Y2Mo2O7 (yttrium molybdenum oxide) (I41/a, tetragonal); PBEsol+U; high-frequency dielectric constant 6.01; vibrational part of the static dielectric constant 23.4; optical index n 2.45; birefringence δ 0.009; R (below Eg) 0.177; optical polarizability 20.1 Å³ per formula unit
Sr2InWO6 (strontium indium tungsten oxide) (P21/c, monoclinic); r2SCAN+U and HSE06; high-frequency dielectric constant 4.26; vibrational part of the static dielectric constant 15.4; optical index n 2.06; birefringence δ 0.003; R (below Eg) 0.120; optical polarizability 16.6 Å³ per formula unit
BaPtO3 (barium platinum oxide) (P63mc, hexagonal); HSE06; high-frequency dielectric constant 4.43; optical index n 2.10; birefringence δ 0.542; R (below Eg) 0.127; optical polarizability 9.97 Å³ per formula unit
MgBa3Si2O8 (P-3, trigonal); HSE06; high-frequency dielectric constant 3.18; optical index n 1.78; birefringence δ 0.017; R (below Eg) 0.079; optical polarizability 20.0 Å³ per formula unit
FeSn(BO3)2 (P-1); r2SCAN+U and HSE06; high-frequency dielectric constant 3.37; vibrational part of the static dielectric constant 5.11; optical index n 1.84; birefringence δ 0.113; R (below Eg) 0.087; optical polarizability 10.4 Å³ per formula unit
C6H3KN2O4 (Cc); HSE06; high-frequency dielectric constant 2.59; optical index n 1.61; birefringence δ 0.336; R (below Eg) 0.054; optical polarizability 14.7 Å³ per formula unit
MnLa2O2Se2 (Cmc21, orthorhombic); HSE06; high-frequency dielectric constant 5.85; optical index n 2.42; birefringence δ 0.091; R (below Eg) 0.172; optical polarizability 21.5 Å³ per formula unit
MnGeTeO6 (P312, trigonal); r2SCAN+U and HSE06; high-frequency dielectric constant 3.63; vibrational part of the static dielectric constant 7.15; optical index n 1.91; birefringence δ 0.149; R (below Eg) 0.097; optical polarizability 11.4 Å³ per formula unit
K2S3 (potassium sulfide) (Cmc21, orthorhombic); r2SCAN and r2SCAN+rVV10; high-frequency dielectric constant 3.87; vibrational part of the static dielectric constant 2.72; optical index n 1.97; birefringence δ 0.400; R (below Eg) 0.106; optical polarizability 15.4 Å³ per formula unit
HfSi2O6 (C2/c, monoclinic); HSE06; high-frequency dielectric constant 2.83; optical index n 1.68; birefringence δ 0.042; R (below Eg) 0.065; optical polarizability 10.3 Å³ per formula unit
RbCdCl3 (rubidium cadmium chloride) (Pnma, orthorhombic); r2SCAN and r2SCAN+rVV10; high-frequency dielectric constant 2.98; vibrational part of the static dielectric constant 3.60; optical index n 1.73; birefringence δ 0.042; R (below Eg) 0.071; optical polarizability 12.6 Å³ per formula unit; vs observed: refractive index 1.736 (powder, at 589 nm, greatest principal value, grain immersion in white light)
Li2AgSb (lithium silver antimonide) (F-43m, cubic); HSE06; high-frequency dielectric constant 14.6; optical index n 3.82; birefringence δ 0.000; R (below Eg) 0.342; optical polarizability 14.2 Å³ per formula unit
Co(C2H8N2)(C2O4) (P-1); HSE06; high-frequency dielectric constant 2.65; optical index n 1.63; birefringence δ 0.179; R (below Eg) 0.057; optical polarizability 13.5 Å³ per formula unit
Sr3PtGa10O20 (C2/m); r²SCAN; high-frequency dielectric constant 3.54; vibrational part of the static dielectric constant 10.4; optical index n 1.88; birefringence δ 0.081; R (below Eg) 0.094; optical polarizability 48.3 Å³ per formula unit
CaMg4S5 (calcium magnesium sulfide) (C2/m, monoclinic); HSE06; high-frequency dielectric constant 4.90; optical index n 2.21; birefringence δ 0.005; R (below Eg) 0.143; optical polarizability 25.2 Å³ per formula unit
BaSnP2O8 (P-3, trigonal); r²SCAN; high-frequency dielectric constant 2.86; vibrational part of the static dielectric constant 6.97; optical index n 1.69; birefringence δ 0.020; R (below Eg) 0.066; optical polarizability 15.0 Å³ per formula unit
K2SnO3 (potassium tin oxide) (Pnma, orthorhombic); HSE06; high-frequency dielectric constant 2.83; optical index n 1.68; birefringence δ 0.115; R (below Eg) 0.065; optical polarizability 9.46 Å³ per formula unit
CdZnSe2 (Cm); HSE06; high-frequency dielectric constant 6.10; optical index n 2.47; birefringence δ 0.017; R (below Eg) 0.179; optical polarizability 15.2 Å³ per formula unit
MgVF6 (magnesium vanadium fluoride) (P-1, triclinic); HSE06; high-frequency dielectric constant 2.25; optical index n 1.50; birefringence δ 0.012; R (below Eg) 0.040; optical polarizability 7.03 Å³ per formula unit
ZnBeSe2 (zinc beryllium selenide) (I-42d, tetragonal); HSE06; high-frequency dielectric constant 5.83; optical index n 2.41; birefringence δ 0.026; R (below Eg) 0.172; optical polarizability 11.6 Å³ per formula unit
Cs2Ni(SO4)2·6H2O (P21/c, monoclinic); HSE06; high-frequency dielectric constant 2.26; optical index n 1.50; birefringence δ 0.009; R (below Eg) 0.041; optical polarizability 25.3 Å³ per formula unit; vs observed: refractive index 1.5087 (at 589 nm, least principal value, 298 K), size of the birefringence 0.0075 (monoclinic Tutton's salt, single crystal, at 589 nm)
PbTiO4 (lead titanium oxide) (I41md, tetragonal); r²SCAN (remark: has imaginary modes); high-frequency dielectric constant 6.63; optical index n 2.57; birefringence δ 0.247; R (below Eg) 0.194; optical polarizability 11.4 Å³ per formula unit; maximum polar LO phonon wavenumber 716 cm^-1
Ba3Se2S (C2/c); HSE06; high-frequency dielectric constant 4.57; optical index n 2.14; birefringence δ 0.001; R (below Eg) 0.131; optical polarizability 27.2 Å³ per formula unit
ScGaS3 (Pnma); HSE06; high-frequency dielectric constant 5.11; optical index n 2.26; birefringence δ 0.194; R (below Eg) 0.149; optical polarizability 15.9 Å³ per formula unit